{"formula": "YNi", "sg": "Pm-3m", "xc": "HSE", "cell volume per atom [Å3/atom]": 19, "experiment": "YNi (Pnma): volume = 20.34 Å³/atom (diffraction)"}
{"formula": "half-Heusler HfPtGe", "sg": "F-43m", "xc": "mTASK", "calculated band gap [eV]": 1.6}
{"formula": "HfTa2WO10", "sg": "P4mm", "case": "+3.6% shear strain between [110] and [001]", "xc": "GGA-PBEsol", "remark": "without LO-TO splitting", "top zone-centre optical mode [1/cm]": 1017}
{"formula": "Ga2SSe2", "sg": "I41md", "xc": "r²SCAN", "E_f [eV/atom]": -0.7}
{"formula": "LuYPd4Al2", "sg": "P-6m2", "xc": "r²SCAN", "E_f [eV/atom]": -1.0}
{"formula": "Rb2LiRhF6", "sg": "Fm-3m", "xc": "r²SCAN", "lowest q = 0 optical phonon frequency ν_opt (minus sign if imaginary) [1/cm]": 102.2}
{"formula": "LiAg3HfSe4", "sg": "P-43m", "xc": "LDA+U", "lowest q = 0 optical phonon frequency ν_opt (minus sign if imaginary) [1/cm]": 36.38, "average high-frequency dielectric constant": 6.640, "directionally averaged long-wavelength refractive index": 2.577, "optical birefringence (extraordinary minus ordinary)": 0.000}
{"formula": "Al3P2As", "sg": "Imm2", "xc": "r²SCAN", "longest Al–X distance (X = first-shell neighbor) [Å]": 2.452}
{"formula": "VAl", "sg": "Cm", "xc": "HISS", "electronic density of states near the Fermi level (within about 0.2 eV) [states/eV per atom]": 0.448}
{"formula": "MgHgZn3S5", "sg": "R3m", "xc": "r²SCAN", "E_f [eV/atom]": -0.9}
{"formula": "BiSbS2Te", "sg": "P2/m", "xc": "rVV10", "bulk modulus [GPa]": 37}
{"formula": "HfRhNiCu", "sg": "Pmmm", "case": "biaxially strained by -0.8% in the (001) plane", "xc": "HSE", "calculated band gap [eV]": 0.0}
{"formula": "AlTaPt2", "sg": "Pmm2", "xc": "PET-OMAD-S (machine-learned potential)", "lowest q = 0 optical phonon frequency ν_opt (minus sign if imaginary) [1/cm]": 62.83}
{"formula": "MoNbAl2", "sg": "P4/mmm", "case": "same cell size and shape as TiNbAl2", "xc": "HSE", "electronic density of states near the Fermi level (within about 0.2 eV) [states/eV per atom]": 0.572}
{"formula": "Hf2CoN", "sg": "Cmcm", "case": "ε = -2.4% along [010], all other strain components zero", "xc": "PET-MAD-S 1.6 (machine-learned potential)", "energy difference ΔE with respect to the unstrained lattice [meV/atom]": 8.711, "stress along the uniaxial loading direction (positive for tension) [GPa]": -8.671}
{"formula": "Zr3C2As", "sg": "P63/mmc", "case": "same cell size and shape as Ti3C2As", "xc": "r²SCAN", "electronic density of states near the Fermi level (within about 0.4 eV) [states/eV per atom]": 0.311}